Simulation summary

wurtzite AlN co-doped with Zn (12.5% of cation sites) and Sn (12.5% of cation sites), zero stress, one Al36Zn6Sn6N48 special quasirandom structure (SQS)
functional: PBEsol
remark: not checked against measurements
lattice constant a: 3.177 Å
lattice constant c: 5.106 Å

polar orthorhombic (Pca21) ZrO2 with Sm on 18.8% of the cation sites and compensating vacancies on 4.69% of the O sites, zero stress, one Zr26Sm6O61 special quasirandom structure (SQS)
functional: PBEsol
remark: not checked against measurements; the polar phase is strongly distorted
lattice constant a: 5.254 Å
lattice constant b: 5.144 Å
lattice constant c: 5.171 Å

wurtzite AlN with Y on 16.7% of the cation sites, (0001) film at 0% biaxial strain, one quasi-random Al40Y8N48 cell
functional: LDA
remark: not checked against measurements
lattice constant a: 3.206 Å
lattice constant c: 5.030 Å

Hf0.5Zr0.5O2 (polar orthorhombic, Pca2_1) with La on 6.25% of cation sites and O-site vacancies of which 1.56% of O sites are compensating and 1.56% uncompensated, zero stress, one Hf15Zr15La2O62 special quasirandom structure (SQS)
functional: HSE06
remark: not checked against measurements
lattice constant a: 5.283 Å
lattice constant b: 5.066 Å
lattice constant c: 5.111 Å

perovskite-structured CaTiO3, Pm phase under (001) epitaxial strain of -3%, referred to pseudocubic axes a ≤ b
functional: LDA
remark: not checked against measurements
lattice constant a: 3.654 Å
lattice constant b: 3.654 Å
lattice constant c: 3.885 Å
volume per formula unit: 51.85 Å³
mean bond angle at the anions that join octahedra: 151.4 degrees
largest deviation of a cell angle from 90°: 1.1 degrees

α-Ga2O3 (R-3c)
functional: PBEsol
lattice constant a: 5.004 Å
lattice constant c: 13.452 Å
experiment: a = 4.982, c = 13.433 Å (α (corundum))

perovskite-structured NaTaO3, -2% biaxial strain in the (001) film plane, Pnma symmetry, axes of the pseudocubic cell with a ≤ b
functional: r2SCAN+rVV10
remark: not checked against measurements
lattice constant a: 3.790 Å
lattice constant b: 3.790 Å
lattice constant c: 3.907 Å
volume per formula unit: 56.12 Å³
mean bond angle at the anions that join octahedra: 153.1 degrees

perovskite CdTiO3, stress-free, space group Pna21, pseudocubic axes a ≤ b ≤ c
functional: PBEsol
lattice constant a: 3.781 Å
lattice constant b: 3.781 Å
lattice constant c: 3.824 Å
volume per formula unit: 54.64 Å³

SrAg2Ge2 (I4/mmm)
functional: RPBE
lattice constant a: 4.5715 Å
lattice constant c: 11.0047 Å
experiment: a = 4.45, c = 10.85 Å (single crystal, single-crystal X-ray diffraction)

polar orthorhombic (Pca21) HfO2 with Mg on 3.12% of the cation sites and compensating vacancies on 1.56% of the O sites, stress-free, one quasi-random Hf31MgO63 cell
functional: LDA
remark: not checked against measurements
lattice constant a: 5.174 Å
lattice constant b: 4.975 Å
lattice constant c: 5.009 Å

wurtzite-structure Al0.75Sc0.25N with 16.7% of its cation sites occupied by Y, film orientation (0001), +3% biaxial strain, Al28Sc12Y8N48 simulation cell, one quasi-random structure
functional: r2SCAN+rVV10
remark: not checked against measurements
lattice constant a: 3.452 Å
lattice constant c: 4.848 Å

layered hexagonal (held flat) Al0.75Sc0.25N with P on 8.33% of the anion sites, zero stress, one Al36Sc12P4N44 special quasirandom structure (SQS)
functional: r2SCAN+rVV10
remark: not checked against measurements
lattice constant a: 3.441 Å
lattice constant c: 4.411 Å

Ti2AlC (P63/mmc)
functional: r2SCAN
lattice constant a: 3.057 Å
lattice constant c: 13.713 Å

polar orthorhombic (Pca21) HfO2 with Lu on 18.8% of the cation sites and compensating vacancies on 4.69% of the O sites, zero stress, one Hf26Lu6O61 special quasirandom structure (SQS)
functional: PBEsol
remark: not checked against measurements; the polar phase is strongly distorted; a more distorted form of the stress-free polar phase is lower
lattice constant a: 5.191 Å
lattice constant b: 5.066 Å
lattice constant c: 5.112 Å

polar orthorhombic (Pca21) Hf0.5Zr0.5O2 with Sc on 6.25% of the cation sites and compensating vacancies on 1.56% of the O sites, zero stress, one Hf15Zr15Sc2O63 special quasirandom structure (SQS)
functional: PBEsol
remark: not checked against measurements
lattice constant a: 5.233 Å
lattice constant b: 5.034 Å
lattice constant c: 5.067 Å

wurtzite-structure ZnS with 25% of its cation sites occupied by Cd, zero stress, one Zn36Cd12S48 special quasirandom structure (SQS)
functional: PBEsol
remark: not checked against measurements
lattice constant a: 3.865 Å
lattice constant c: 6.329 Å